Task: estimate the PET-OMAD-S (machine-learned potential) result for monoclinic Ir2Ni2SiGe3 in Pm (+1% biaxial strain in the (001) plane).
Answer: strain energy 2.131 meV/atom and average in-plane normal stress (+ tensile, − compressive) 2.394 GPa

Q: What does DFT (PBE) give for tetragonal FeGa2 in P4/mmm (on the lattice of FeSi2)?
A: The magnetization M is 0.2 Bohr magnetons per atom.

Task: estimate the PBE+D3(BJ) result for hexagonal AlTaSe4 in P-6m2.
Answer: lattice parameter along the a axis 3.465 Å, length of lattice vector c 24.00 Å, crystal density 6.970 g/cm^3, mean nearest-neighbor separation 2.574 Å, smallest first-neighbour distance of tantalum 2.602 Å and distance from tantalum to the furthest atom in its first coordination sphere 2.608 Å

Task: estimate the DFT (LDA) result for trigonal HfSn2S2Se4 in P3m1.
Answer: me* 0.42 m_e

Q: What does DFT (PBE) give for ScNbO4 in Cmmm?
A: The bulk modulus B0 is 183 GPa.

Q: What does DFT (PBEsol) give for rhombohedral CuGaO2 in R3m (-1.5% biaxial strain in the (0001) plane)?
A: The density of states within about 0.2 eV of the Fermi energy is 0.370 states/eV per atom, the average vF is 1.616 10⁵ m/s, the strain energy is 3.735 meV/atom and the average in-plane normal stress (+ tensile, − compressive) is -2.911 GPa.

Task: estimate the SevenNet-l3i5 (machine-learned potential) result for Mg2HfZrSi2 in P-3m1.
Answer: elastic stiffness coefficient c44 45.18 GPa

Q: What does rev-vdW-DF2 give for gamma-GaSe in R3m?
A: The V/N is 25 Å^3/atom.
In the lab, GaSe (P63/mmc) shows a volume of 24.24 Å³/atom (diffraction).